Calculations on Ba2ThN2 (#164) with r2SCAN+rVV10 yield a mean atomic volume of 26.0 A^3/atom.
With r²SCAN, we obtain for trihafnium tetranitride (Hf3N4) (#12) a mean atomic volume of 13.1 A^3/atom. In experiments on Hf3N4 (I-43d), the volume is 10.75 Å³/atom (diffraction).
With GGA-PBE, we obtain for Sc2Ru (#140) a mean atomic volume of 20.0 A^3/atom.
Calculations on BaAuSn (#62) with GGA-PBE yield a mean atomic volume of 29.5 A^3/atom.
Calculations on ThRhGe3 (#107) with r2SCAN+rVV10 yield a mean atomic volume of 19.2 A^3/atom.
With r2SCAN+rVV10, we obtain for Ba2AlGe (#59) a mean atomic volume of 34.6 A^3/atom.
Calculations on RuGe (#221) with r²SCAN yield a mean atomic volume of 13.6 A^3/atom.
Calculations on LaAcTh4 (#156) with r2SCAN+rVV10 yield a mean atomic volume of 33.7 A^3/atom.
With r2SCAN+rVV10, we obtain for LaCoSi (P4/nmm) a mean atomic volume of 19.7 A^3/atom.
Calculations on Ba2PdAg (#225) with r²SCAN yield a mean atomic volume of 31.1 A^3/atom.
With r2SCAN+rVV10, we obtain for Zn3PI3 (Pm) a mean atomic volume of 29.2 A^3/atom.
Calculations on NaPaIr2 (#225) with r²SCAN yield a mean atomic volume of 18.5 A^3/atom.